With DSH, we obtain for As substituting for P (AsP) (site 1 of 6) in ordered In0.5Al0.5P (Cm) (1/18 substitution) a computed largest gap near E_F of 2.394 eV and a computed gap between the highest occupied and lowest unoccupied levels of 2.394 eV. In experiments on In0.5Al0.5P (alloy, F-43m), the smallest direct gap is 2.61 eV (film, 6e+17 carriers per cm³, p-type cladding layer in laser structure, photoreflectance).
Calculations on K4H3F (Pm-3m) with RS-DDH yield a computed largest gap near E_F of 6.181 eV and a computed gap between the highest occupied and lowest unoccupied levels of 6.181 eV.
With PBE0, we obtain for Ta substituting for Zr in ZrGeO4 (C2/c) (1 in 4) a computed largest gap near E_F of 3.677 eV, a computed gap between the highest occupied and lowest unoccupied levels of 2.570 eV, a net μ_spin per cell of 1 Bohr magnetons and a highest spin magnetic moment among all atomic sites of 0.769 Bohr magnetons.
With r²SCAN, we obtain for Sb substituting for Mg (SbMg) in B4 MgSe (1/24 substitution) (remark: doubtful) a computed largest gap near E_F of 0.998 eV. As measured, undoped MgSe (zinc blende, F-43m) has a band gap of 4.05 eV (300 K).
With SG4, we obtain for thortveitite-type In2Si2O7 a computed largest gap near E_F of 2.975 eV and a computed gap between the highest occupied and lowest unoccupied levels of 2.975 eV.
Calculations on a neutral Zn vacancy (site 1 of 2) in CdHgZnSe3 (P1) (24-atom cell) with r2SCAN0 yield a computed largest gap near E_F of 1.337 eV and a computed gap between the highest occupied and lowest unoccupied levels of 0.000 eV.
Calculations on vacancy-ordered double perovskite Rb2TeI6 (P4/mnc) with r2SCAN+D4 yield a computed largest gap near E_F of 1.687 eV and a computed gap between the highest occupied and lowest unoccupied levels of 1.687 eV. In the lab, it shows an optical gap of 1.43 eV (optical).
With DD-r2SCANH, we obtain for Sr7H12Br2 (P-6) a computed largest gap near E_F of 5.944 eV and a computed gap between the highest occupied and lowest unoccupied levels of 5.944 eV.
Calculations on Al3PAsSb (C2221) with DD-r2SCANH yield a computed largest gap near E_F of 1.949 eV and a computed gap between the highest occupied and lowest unoccupied levels of 1.949 eV.
Calculations on a neutral Ba monovacancy (VBa) in cubic BaSi2 (calculated in a cell of 48 atoms) with MS1 yield a computed largest gap near E_F of 0.406 eV and a computed gap between the highest occupied and lowest unoccupied levels of 0.000 eV. In the lab, undoped BaSi2 (Pnma) shows a band gap of 1.3 eV.
Calculations on Hg substituting for Cd in Cd2Si2PAs3 (C2) (1 in 8) with revM11 yield a computed largest gap near E_F of 5.737 eV and a computed gap between the highest occupied and lowest unoccupied levels of 5.737 eV.
With r2SCAN0, we obtain for rock-salt SnTe (Fm-3m) a computed largest gap near E_F of 0.898 eV and a computed gap between the highest occupied and lowest unoccupied levels of 0.898 eV. In the lab, it shows a band gap of 0.18 eV (rock salt).
Calculations on P substituting for O (PO) in KScO2 (P63/mmc) (1/16 substitution) with HSE06 yield a computed largest gap near E_F of 2.513 eV, a computed gap between the highest occupied and lowest unoccupied levels of 0.000 eV, a net μ_spin per cell of 1 Bohr magnetons and a highest spin magnetic moment among all atomic sites of 0.461 Bohr magnetons.
Calculations on ordered Sc0.5Al0.5N (P2/m) with HSEsol yield a computed largest gap near E_F of 1.831 eV and a computed gap between the highest occupied and lowest unoccupied levels of 1.831 eV.
With PBEsol, we obtain for Tl substituting for Cd (TlCd) in orthorhombic CdP2 (1/8 substitution) (remark: doubtful: the k-points may have missed a band edge, or a crossing of bands) a computed largest gap near E_F of 1.057 eV. Experiment gives undoped CdP2 (phase not stated) a band gap of 2.02 eV.
Calculations on neutral Al on the Ga site (AlGa) (site 4 of 5) in Ga5AlP2As4 (Pmm2) (calculated in a cell of 24 atoms) with r2SCAN+D3(BJ)-ATM yield a computed largest gap near E_F of 1.618 eV and a computed gap between the highest occupied and lowest unoccupied levels of 1.618 eV.